First-principles data

LaScO3 (Imma) / r2SCAN / density ρ 5.79 g cm⁻³ / energy above the convex hull of competing phases 16 meV per atom / atomization energy per atom 7.11 eV/atom; vs lab value: LaScO3 (perovskite, Pnma): density = 5.786 g/cm³ (from unit-cell volume)
CaTe2 (Pa-3) / r2SCAN+rVV10 / E_f -1.20 eV/atom
Ca2GeSi (Amm2) / r2SCAN / second-highest principal plasma energy divided by the highest 0.85 / solar absorptance of a flat surface 63 % / visible light transmittance of a film 10 nm thick 32 % / plasmonic quality factor −ε1/ε2 at 555 nm 0.00 / 555 nm reflectivity 41 % / difference in reflectivity between polarization directions at a wavelength of 555 nm 17 points
VNiB (Pnma) / r2SCAN / E_f -0.58 eV/atom
rutile HfO2 (P42/mnm) / HSE06 / calculated direct band gap 5.63 eV / calculated band gap including spin-orbit coupling 5.63 eV; vs lab value: HfO2 (P21/c): band gap = 5.9 eV; HfO2 (phase not stated): smallest direct gap = 5.9 eV
Pt4TeSe3 (Cm), spin-orbit: if heavy / the Boltzmann equation for a metal (r2SCAN, scaled by Ziman's formula, with PBEsol's spin-orbit correction) / electrical resistivity due to phonon scattering at 77 K in the Ziman approximation, using r2SCAN with any correction for spin-orbit interaction 5.21 μΩ cm
Y3NiRh2 (Pnma) / phonons alone in r2SCAN, at 300 K / r2SCAN electron mean free path at 300 K, including any spin-orbit correction 6.2 nm / electron-phonon resistivity ρe-ph at T = 300 K 45.31 μΩ cm
BaMg7Al4Te14 (Cm) / r2SCANh / calculated energy gap 3.00 eV
LaCrS3 (Pnma) / r2SCAN / magnetic moment per atom 0.00 μB/atom
Mg5Ga3 (I4/mcm) / r2SCAN / magnetic moment per atom 0.00 μB/atom
CdIn2GeN4 (I-4) / r2SCAN+rVV10 / elastic shear modulus 62 GPa / Young's modulus (Y) 164 GPa
Ho13Cr5Sb6O42 (C2/m) / r2SCAN+U / E_f -3.05 eV/atom